First-principles data

GW (G0W0@PBE) predicts that Al2PSb (R3m) has a theoretical VBM–CBM gap of 1.1 eV. PBE+D3 gives AlBN2 (Amm2) (6 GPa) a theoretical VBM–CBM gap of 2.7 eV. DFT-PBEsol predicts that C2Ge2Si3Sn (Pmm2) (+2.4% biaxial strain in (100), no Poisson relaxation) has a DOS near EF (about ±0.2 eV) of 0.239 states/eV per atom, a total energy per atom referenced to zero strain of 13.68 meV per atom and an average in-plane stress (tensile positive) of 5.436 GPa. DFT-PBEsol predicts that AlB2GaN4 (Cm) has a shortest center-to-vertex distance in the N coordination polyhedron of 1.517 angstrom and a maximum first-shell N–neighbour separation r_max of 1.846 angstrom. DFT-PBEsol gives Co2GaSn (P4/mmm) (3 GPa) a magnetization M of 0.3 μB per atom. GW (G0W0@PBE) predicts that zinc-blende ZnSe (F-43m) (at 3 GPa) has a theoretical VBM–CBM gap of 2.3 eV. As measured, ZnSe (F-43m) at ambient pressure has a band gap of 2.7 eV (bulk). DFT-PBEsol gives Al5CoCuIrPt2 (Pm) a magnetization M of 0.0 μB per atom. MACE-MPA-0 (machine-learned potential) predicts that fluorite-type Al2Cu (Fm-3m) has a volume per atom of 16 Å3/atom. Measurements on Al2Cu (I4/mcm) find a volume of 14.96 Å³/atom (diffraction). DFT-PBE gives BrNa (P63/mmc) (from an initial WZ structure) a B0 of 15 GPa. Measurements on BrNa (NaCl structure, Fm-3m) find a bulk modulus of 19.9 GPa (298 K, adiabatic). DFT (r2SCAN) gives CsCl-type BrTl a B0 of 24 GPa. In the lab, it shows a bulk modulus of 22.5 GPa. DFT (r2SCAN) predicts that Ba2O6SnZr (P4/mmm) has an orientationally averaged effective hole mass (harmonic average) of 1.292 m₀. DFT (r2SCAN) gives GeNiPdSi (Pm) a volume per atom of 14 Å3/atom. DFT-PBE predicts that NaNO3 (R32) (+4.5% shear strain between [1-100] and [0001]) (remark: without LO-TO splitting) has a highest-frequency Γ mode without LO–TO splitting of 1342 cm-1. Experiment gives NaNO3 (R-3c) a highest zone-centre phonon of 1384 cm⁻¹ (powder, film, micro-Raman). DFT (LDA) gives CrSe2 (P-3m1) (+1.5% biaxial strain in (0001), no Poisson relaxation) a DOS near EF (about ±0.2 eV) of 0.651 states/eV per atom, an average vF of 3.264 10⁵ m/s, a DOS spin polarization near EF of 74.91 %, a max. atomic spin moment ms of 2.323 μB, a total energy per atom referenced to zero strain of 4.194 meV per atom and an average in-plane stress (tensile positive) of 2.319 GPa. DFT-PBE predicts that Cr6Fe7Nb2Ta11 (R-3m) has a magnetization M of 0.3 μB per atom. DFT-PBEsol gives MoTi (Cmmm) a volume per atom of 15 Å3/atom. SevenNet-l3i5 (machine-learned potential) gives AgIn2Sn (R3m) a volume per atom of 26 Å3/atom. MACE-MPA-0 (machine-learned potential) predicts that RuCoCdAl (P4mm) has an elastic stiffness coefficient c44 of 89.90 GPa, a ν_VRH of 0.304, a polycrystalline longitudinal sound velocity of 4.795 km/s, a transverse sound velocity vt of the polycrystalline aggregate of 2.543 km/s and a Debye characteristic temperature from elastic data of 346.5 K. GFN1-xTB (tight binding) predicts that CNTi4 (I-4m2) ((001) in-plane biaxial strain of -0.5%) has a volume per atom of 12 Å3/atom. PET-OMat-S (machine-learned potential) gives Co6FeMn (P4/mmm) an E_form of 0.0 eV/atom. SevenNet-l3i5+D3(BJ) (machine-learned potential) predicts that In4Ga3As7 (R3m) has an elastic stiffness coefficient c44 of 21.76 GPa, a ν_VRH of 0.313, a HV (empirical estimate) of 3.697 GPa, a polycrystalline longitudinal sound velocity of 4.078 km/s, a transverse sound velocity vt of the polycrystalline aggregate of 2.127 km/s and a Debye characteristic temperature from elastic data of 238.7 K. MACE-MPA-0 (machine-learned potential) predicts that SrBi2SnO6 (R32) has a minimum optical phonon frequency ω_min at the Γ point (imaginary modes negative) of -121.0 cm-1. DFT-PBEsol gives InNaO (P4/mmm) ((110) in-plane biaxial strain of +2.25%) a DOS near EF (about ±0.2 eV) of 0.224 states/eV per atom, a total energy per atom referenced to zero strain of 7.685 meV per atom and an average in-plane stress (tensile positive) of 3.284 GPa. PET-MAD-S 1.6 (machine-learned potential) gives GeSi2 (P-3m1) an elastic stiffness coefficient c44 of 44.83 GPa. DFT-PBE gives MnO6Sr2Ti (P4/mmm) (12 GPa) (remark: not the ground state) a volume per atom of 11 Å3/atom. DFT-PBEsol gives alpha-GeTe (R3m) (+1.6% biaxial strain in the (0001) plane) a strain along the (0001) plane normal of -1.432 %. PET-MAD-S 1.6+D3(BJ) (machine-learned potential) gives a sheet of HfZrN2Br2 (+3% uniaxial strain in its plane, at right angles to a shortest lattice vector) a total energy per atom referenced to zero strain of 6.501 meV per atom and a uniaxial stress (tension positive) of 3.662 N/m. DFT-PBE predicts that Co4GeSi3 (R3) (+1% uniaxial deformation along [11-20]) has a volume per atom of 11 Å3/atom. GLLB-SC gives zincblende GaP an orientationally averaged effective hole mass (harmonic average) of 0.243 m₀. In experiments on GaP (F-43m), the hole mass is 0.67 m_e (sphalerite). MACE-MPA-0 (machine-learned potential) predicts that AlInGa2As4 (P-4m2) (-1.5% uniaxial strain along [110]) has a total energy per atom referenced to zero strain of 0.726 meV per atom and a uniaxial stress (tension positive) of -0.625 GPa. vdW-DF-cx gives Al2O6PbTi (P-3m1) a DOS near EF (about ±0.2 eV) of 0.359 states/eV per atom. DFT-PBEsol predicts that CN2Zr4 (I4/mmm) (uniaxial [110] strain of +3%, laterally clamped) has a DOS near EF (about ±0.2 eV) of 0.537 states/eV per atom, a total energy per atom referenced to zero strain of 12.62 meV per atom and a uniaxial stress (tension positive) of 9.643 GPa.